Computed values

Compound & Symmetry & Case & Theory & Remark & Volume per atom [Å^3/atom] & experimental value \\
\hline
CrB-type nickel monoboride & - & - & CHGNet 0.3.0 (machine-learned potential) & - & 8 & volume 8.02 Å³/atom (diffraction) \\
zinc-blende ZnTe & - & biaxially strained by +0.5% in the (001) plane & Stillinger-Weber (force field) & - & 29 & unstrained ZnTe (F-43m): volume 28.08 Å³/atom (diffraction) \\
B2NAs & P-4m2 & -2% biaxial strain in the (001) plane & GFN1-xTB (tight binding) & - & 9 & - \\
tetragonal InScN$_2$ & #115 & biaxially strained by -1% in the (001) plane & PBE & - & 15 & - \\
B1 magnesia & - & biaxially strained by -1.2% in the (111) plane & SevenNet-0+D3(BJ) (machine-learned potential) & - & 9 & unstrained MgO (Fm-3m): volume 9.34 Å³/atom (diffraction) \\
B11 AgZr & - & P = 6 GPa & MEAM (force field) & - & 19 & AgZr (P4/nmm) at ambient pressure: volume 19.85 Å³/atom (diffraction) \\
tetragonal Al$_2$RhTa & #123 & - & MACE-MPA-0 (machine-learned potential) & - & 15 & - \\
rhombohedral AlScN$_2$ & #166 & biaxially strained by -2.4% in the (0001) plane & PBEsol & - & 9 & - \\
cubic InNi$_2$Sc & #225 & - & PBEsol & - & 15 & - \\
cubic Bi$_4$Ni$_4$ScY$_3$ & #215 & - & PET-OMAD-S (machine-learned potential) & - & 21 & - \\
monoclinic Cd$_4$Te$_3$Se & #8 & - & bond-order (force field) & - & 32 & - \\
hcp La & P63/mmc & - & r2SCAN & - & 38 & La (Fm-3m): volume 37.03 Å³/atom (diffraction) \\
trigonal CdMgSe$_2$ & #156 & - & LDA & - & 26 & - \\
cubic Laves phase Ir$_2$Ca & - & - & PBE & - & 18 & - \\
rock-salt quicklime & - & P = 12 GPa & PET-OMAD-S (machine-learned potential) & - & 12 & CaO (Fm-3m) at ambient pressure: volume 13.97 Å³/atom (293 K, diffraction) \\
hcp Sc & P63/mmc & - & PBE & - & 25 & volume 24.81 Å³/atom (diffraction) \\
WMoN & R3m & - & r2SCAN & - & 12 & - \\
zinc-blende beryllium selenide & - & biaxially strained by -0.75% in the (001) plane & rSCAN & - & 17 & - \\
fcc aluminum & - & - & PBE & - & 16 & volume 16.41 Å³/atom (diffraction) \\
HfGeN2 & R3m & - & PET-OMat-S (machine-learned potential) & doubtful: it relaxed to a cell whose proportions differ from the given one's by over 8% & 13 & - \\
hexagonal TaZr$_2$SbN$_4$ & #187 & - & PW91 & - & 13 & - \\
β-lithium antimonide & - & - & PBEsol+D3(BJ) & - & 16 & volume 17.75 Å³/atom (diffraction) \\
W2Ta & P-3m1 & - & PBE & - & 17 & - \\
dolomite-type MgCdC2O6 & R-3 & - & PBEsol & - & 10 & volume 10.30 Å³/atom (diffraction) \\
Cs4ICl3 & Im-3m & - & PBE & - & 39 & - \\
tetragonal Cd$_2$SrSi$_2$ & #139 & - & PBEsol & - & 22 & - \\
alpha-titanium & #194 & P = 3 GPa & AM05 & - & 16 & Ti (P63/mmc) at ambient pressure: volume 17.66 Å³/atom (diffraction) \\
tetragonal PTO & - & biaxially strained by +0.8% in the (001) plane & PBEsol & - & 13 & unstrained PbTiO3 (P4mm): volume 12.68 Å³/atom (298 K, diffraction) \\
MoSi2-type CuHf$_2$ & - & - & LDA & - & 17 & volume 18.64 Å³/atom (diffraction) \\
2H-ScCuO2 & P63/mmc & - & PET-OMAD-S (machine-learned potential) & - & 13 & volume 12.78 Å³/atom (11 K, diffraction) \\
cubic disodium oxide (Na$_2$O) & #225 & - & PET-OMAD-S (machine-learned potential) & - & 14 & volume 14.25 Å³/atom (diffraction) \\
delafossite AgInO2 & R-3m & +0.5% biaxial strain in the (0001) plane & PBEsol & - & 15 & unstrained AgInO2 (R-3m): volume 14.63 Å³/atom (diffraction) \\